{"compound": "Pb6S5Se", "space_group": "P-3m1", "method": "PET-OMat-S (machine-learned potential)", "volume [Å³/atom]": 27.5}
{"compound": "TaMo5", "space_group": "P4/mmm", "method": "EAM (force field)", "volume [Å³/atom]": 15.9}
{"compound": "LAO", "space_group": "Imma", "experimental value": "LaAlO3 (Pm-3m): volume = 11.08 Å³/atom (diffraction)", "method": "PBEsol", "volume [Å³/atom]": 10.8}
{"compound": "PtNiAl2", "space_group": "P4/mmm", "method": "SevenNet-l3i5 (machine-learned potential)", "volume [Å³/atom]": 13.4}
{"compound": "WMo", "space_group": "Cmme", "method": "PET-OMat-S (machine-learned potential)", "volume [Å³/atom]": 16.0}
{"compound": "HfNi2Si2", "space_group": "I4/mmm", "method": "PBE", "volume [Å³/atom]": 13.6}
{"compound": "MgO", "space_group": "Fm-3m", "experimental value": "volume = 9.34 Å³/atom (diffraction)", "method": "PBE", "volume [Å³/atom]": 9.6}
{"compound": "CaF2-type cobalt disilicide", "experimental value": "volume = 12.87 Å³/atom (diffraction)", "method": "MACE-MPA-0 (machine-learned potential)", "volume [Å³/atom]": 13.0}
{"compound": "hcp silver", "space_group": "P6_3/mmc", "experimental value": "volume = 17.81 Å³/atom (diffraction)", "method": "SCC-DFTB (tight binding)", "volume [Å³/atom]": 19.3}
{"compound": "zinc-blende indium phosphide", "experimental value": "volume = 25.03 Å³/atom (diffraction)", "method": "PBEsol", "volume [Å³/atom]": 25.4}
{"compound": "zinc-blende indium antimonide", "experimental value": "volume = 33.85 Å³/atom (diffraction)", "method": "PBEsol", "volume [Å³/atom]": 34.7}
{"compound": "RuB2", "space_group": "Pmmn", "experimental value": "volume = 8.97 Å³/atom (diffraction)", "method": "PBEsol", "volume [Å³/atom]": 8.8}
{"compound": "Pb2SnSe2Te", "space_group": "Imm2", "method": "PET-OMat-S (machine-learned potential)", "volume [Å³/atom]": 31.2}
{"compound": "Al2SbAs", "space_group": "Pmc21", "method": "PBE", "volume [Å³/atom]": 26.7}
{"compound": "stishovite (SiO2)", "space_group": "P42/mnm", "experimental value": "volume = 7.77 Å³/atom (diffraction)", "method": "PBE", "volume [Å³/atom]": 8.1}
{"compound": "TiMoN2", "space_group": "P-6m2", "method": "PBE", "volume [Å³/atom]": 9.9}
{"compound": "InAlZnO4", "space_group": "Cm", "method": "PBE", "volume [Å³/atom]": 11.6}
{"compound": "TiVO4", "space_group": "P2_1/m", "method": "PET-OMat-S (machine-learned potential)", "volume [Å³/atom]": 16.8}
{"compound": "Mo3Al3SiGe2", "space_group": "C2", "method": "PBEsol", "volume [Å³/atom]": 14.5}
{"compound": "K3TaNb2O9", "space_group": "Cmmm", "method": "PBEsol", "volume [Å³/atom]": 12.7}
{"compound": "Pt3Li3ZnSn", "space_group": "Pmm2", "method": "LDA", "volume [Å³/atom]": 14.4}
{"compound": "ceria (cerium dioxide)", "experimental value": "volume = 13.19 Å³/atom (295 K, diffraction)", "method": "r²SCAN", "volume [Å³/atom]": 13.4}
{"compound": "Cd2ZnSSe2", "space_group": "I-4m2", "method": "Stillinger-Weber (force field)", "volume [Å³/atom]": 25.0}
{"compound": "diamond cubic silicon", "space_group": "Fd-3m", "experimental value": "volume = 20.02 Å³/atom (298 K, diffraction)", "method": "PET-OMat-S (machine-learned potential)", "volume [Å³/atom]": 20.4}